Computed values

Mg2GaSbN4 [Pmn21]; DFT-HSE06; theoretical largest energy gap near the Fermi level 2.648 eV; theoretical E_LUMO − E_HOMO 2.648 eV
Pb2CdO2I2, sheet; DFT-r2SCAN; theoretical largest energy gap near the Fermi level 3.007 eV; theoretical E_LUMO − E_HOMO 3.007 eV
Br6Na2TlY [R3]; DFT-HSE06; theoretical largest energy gap near the Fermi level 4.950 eV; theoretical E_LUMO − E_HOMO 4.950 eV
O4SrW [C2/c], Pb_Sr, 1 out of 4; CAM-B3LYP; theoretical largest energy gap near the Fermi level 8.331 eV; theoretical E_LUMO − E_HOMO 8.331 eV
CdF6MgRb2 [P4/mmm], V_Rb⁰, 40-atom simulation cell; B3LYP; theoretical largest energy gap near the Fermi level 6.198 eV; theoretical E_LUMO − E_HOMO 0.000 eV; largest single-site spin moment (m_max) 0.110 Bohr magnetons
α-Cu3V2O8 [P-1], Sn substituting for V, 1 in 4; HISS (remark: doubtful); theoretical largest energy gap near the Fermi level 1.863 eV [observed: undoped Cu3V2O8 (P-1): band gap 2.18 eV (powder, diffuse reflectance)]
Hf2PtSe3Te3, Br_Se (site 2 of 3) in a sheet, 1 out of 9; DFT-HSE06; theoretical largest energy gap near the Fermi level 0.840 eV; theoretical E_LUMO − E_HOMO 0.000 eV
InGaF6 [R-3], Cd substituting for In, 1 in 4; r2SCAN+D3(BJ); theoretical largest energy gap near the Fermi level 5.020 eV; theoretical E_LUMO − E_HOMO 0.000 eV
Zn3Ga2Si3N8 [Cmm2]; B3PW91; theoretical largest energy gap near the Fermi level 2.042 eV; theoretical E_LUMO − E_HOMO 2.042 eV
Rb4KF5 [Immm], neutral F interstitial, 30-atom cell; DFT-HSE06; theoretical largest energy gap near the Fermi level 4.521 eV; theoretical E_LUMO − E_HOMO 3.165 eV; cell spin magnetic moment 1 Bohr magnetons; largest single-site spin moment (m_max) 0.522 Bohr magnetons
Hg3MgS3Se [R3m], Mg_Hg⁰ (next to 3 S and 1 Se), 32-atom simulation cell; DFT-HSE06; theoretical largest energy gap near the Fermi level 0.625 eV; theoretical E_LUMO − E_HOMO 0.625 eV
ordered AlP0.6As0.4 [Cm]; DFT-HSE06; theoretical largest energy gap near the Fermi level 2.117 eV; theoretical E_LUMO − E_HOMO 2.117 eV
K2NaLiTe2 [P-4m2]; r2SCANh; theoretical largest energy gap near the Fermi level 3.302 eV; theoretical E_LUMO − E_HOMO 3.302 eV
HfPt2S3Se3, As_S (site 2 of 3) in a sheet, 1 out of 9; DFT-HSE06; theoretical largest energy gap near the Fermi level 1.624 eV; theoretical E_LUMO − E_HOMO 0.000 eV
O5PbSr4 [I4], Cu_i⁰, 30-atom simulation cell; DFT-HSE06; theoretical largest energy gap near the Fermi level 1.290 eV; theoretical E_LUMO − E_HOMO 1.096 eV; cell spin magnetic moment 1 Bohr magnetons; largest single-site spin moment (m_max) 0.119 Bohr magnetons
MgO, Ca_Mg, 1 out of 27; DFT-HSE06; theoretical largest energy gap near the Fermi level 6.432 eV; theoretical E_LUMO − E_HOMO 6.432 eV [observed: undoped MgO (Fm-3m): band gap 7.7 eV (direct, optical)]
delafossite CuO2Y [R-3m], Nb_Cu, Nb doping level: 25%; DD-RSH-CAM (remark: doubtful: the cells may differ in a second way, such as a distortion that only some of them made, so their differences needn't come from the stated change); theoretical largest energy gap near the Fermi level 0.662 eV; theoretical E_LUMO − E_HOMO 0.662 eV; largest single-site spin moment (m_max) 0.912 Bohr magnetons [observed: undoped CuO2Y (phase not stated): optical gap 3.5 eV]
S2SeTeW2 [P3m1], V_S⁰ (site 3 of 4), 36-atom simulation cell; PBEsol0 (remark: doubtful: the run may have ended in a false, metastable or unconverged electronic or spin state); theoretical largest energy gap near the Fermi level 0.761 eV; theoretical E_LUMO − E_HOMO 0.761 eV
In2Te3 [Cm], Sb substituting for Te (3-fold site), 1 in 21; DFT-r2SCAN; theoretical largest energy gap near the Fermi level 0.726 eV; theoretical E_LUMO − E_HOMO 0.000 eV [observed: undoped In2Te3 (α, F-43m): band gap 1.1 eV (298 K)]
Cu4Te4Ti [I-42m], V_Ti⁰, 36-atom simulation cell; DFT-PBEsol; theoretical largest energy gap near the Fermi level 0.387 eV; theoretical E_LUMO − E_HOMO 0.000 eV
Cu2CdGeS4 [I-42m], Si substituting for Ge, 1 in 4; DD-r2SCANH; theoretical largest energy gap near the Fermi level 1.560 eV; theoretical E_LUMO − E_HOMO 1.560 eV [observed: undoped Cu2CdGeS4 (orthorhombic, Pmn21): band gap 2.05 eV]
BaC2 [C2/c], Cs_Ba, Cs doping level: 12.5%; r2SCAN+D3(BJ)-ATM; theoretical largest energy gap near the Fermi level 2.506 eV; theoretical E_LUMO − E_HOMO 0.000 eV
Br6InKSr2 [R3], Te_Br (site 1 of 2), 1 out of 18; DFT-HSE06; theoretical largest energy gap near the Fermi level 2.401 eV; theoretical E_LUMO − E_HOMO 1.233 eV; cell spin magnetic moment 1 Bohr magnetons; largest single-site spin moment (m_max) 0.286 Bohr magnetons
LiO6Sr3Ta [R-3c], V_Li⁰, 44-atom simulation cell; DD-RSH-CAM (remark: doubtful: the cell, or its vacuum, may be too small for this result); theoretical largest energy gap near the Fermi level 5.957 eV
NbO10VW2 [P4mm], W_i⁰, 28-atom simulation cell; HISS (remark: doubtful); theoretical largest energy gap near the Fermi level 1.208 eV
Ge5S3SnTe3 [P1]; HISS; theoretical largest energy gap near the Fermi level 0.842 eV; theoretical E_LUMO − E_HOMO 0.842 eV
BC4CuN4 [P-43m]; DFT (LDA); theoretical largest energy gap near the Fermi level 3.311 eV; theoretical E_LUMO − E_HOMO 3.311 eV
MgCdZnO3 [P63mc], neutral Zn interstitial, 48-atom cell; DFT-r2SCAN; theoretical largest energy gap near the Fermi level 0.330 eV; theoretical E_LUMO − E_HOMO 0.000 eV
double perovskite LaMgNaO6Te, vanadium-for-tellurium substitution, 1 out of 4; DFT-HSE06; theoretical largest energy gap near the Fermi level 2.572 eV; theoretical E_LUMO − E_HOMO 1.435 eV; cell spin magnetic moment 1 Bohr magnetons; largest single-site spin moment (m_max) 0.578 Bohr magnetons
CoRb2Se2 [Ibam], Mn_Co, 1 out of 6; PBE0 (remark: not the ground state); theoretical largest energy gap near the Fermi level 3.355 eV; theoretical E_LUMO − E_HOMO 3.355 eV; cell spin magnetic moment 20 Bohr magnetons; largest single-site spin moment (m_max) 4.521 Bohr magnetons
Cd9Hg6Se13Te2 [Cm], dopants far apart; DFT-r2SCAN; theoretical largest energy gap near the Fermi level 0.302 eV; theoretical E_LUMO − E_HOMO 0.302 eV
Al2CuLiSe4 [I-42m], V_Li⁰, 32-atom simulation cell; DFT-HSE06; theoretical largest energy gap near the Fermi level 2.065 eV; theoretical E_LUMO − E_HOMO 0.000 eV; largest single-site spin moment (m_max) 0.145 Bohr magnetons